compound; symmetry; system; theory; remark; result; experimental value
rhombohedral ZnSiTe₃; No. 161; -; PBE; -; "density 5.848 g/cm³; mean distance to the nearest neighbour 2.712 Å; lattice constant a 7.012 Å; lattice constant c 19.06 Å; mean distance from the Te site to its 4 nearest neighbours 2.811 Å"; -
Ta2NbWAl12; Pmmm; -; PBEsol; -; energy of formation -0.30 eV per atom; -
BiSbSTe2; -; sheet, -0.5% biaxial strain in its plane; TPSS; -; ionization potential 5.21 eV; -
LaYAl2O6; R32; -; AM05; doubtful: it includes the strain energy of another functional's geometry; energy of formation -3.25 eV per atom; -
monoclinic ZrNbNi₂; No. 6; -2.4% uniaxial strain along [010]; r2SCAN; -; "longest distance from Nb to its first shell of neighbours 2.802 Å; mean transverse strain 1.046 %"; -
monoclinic ordered Si₀.₅Ge₀.₅; No. 8; -; LAK; doubtful: it includes the strain energy of another functional's geometry; energy of formation 0.03 eV per atom; -
cubic Ca₂Ge; No. 225; +3% biaxial strain in the (001) plane; PBE; -; volume 32.8 Å³ per atom; unstrained Ca2Ge (P63mc): volume 31.39 Å³/atom (diffraction)
cubic PbHfO3; Pm-3m; -; PBEsol; -; volume 14.0 Å³ per atom; PbHfO3 (Pbam): volume 14.12 Å³/atom (diffraction)
hexagonal Dy₃Co₁₁C₄; No. 191; -; PBE; -; volume 11.5 Å³ per atom; -
rhombohedral Nb₃CN; No. 160; -; PET-OMAD-S (machine-learned potential); -; volume 12.5 Å³ per atom; -
orthorhombic WTi₃O₈; No. 21; -; PBE; -; volume 12.1 Å³ per atom; -
Cs₂AgSbCl₆ double perovskite; -; -; PBEsol; -; static permittivity 12.7; -
cubic K₂BiNbO₆; No. 225; -; PBEsol; -; bulk modulus 148 GPa; -
hexagonal Sc₂Ni₂N₃I₃; No. 187; -; PBE; -; energy of formation 0.02 eV per atom; -
cubic SnSiO₃; No. 221; -; PBE; without LO-TO splitting; top optical phonon 552 cm⁻¹; -
monoclinic ZrPtS₂Se₂; No. 6; on the lattice of TiPtS2Se2; GW (G0W0 from PBE); -; calculated smallest direct gap 0.978 eV; -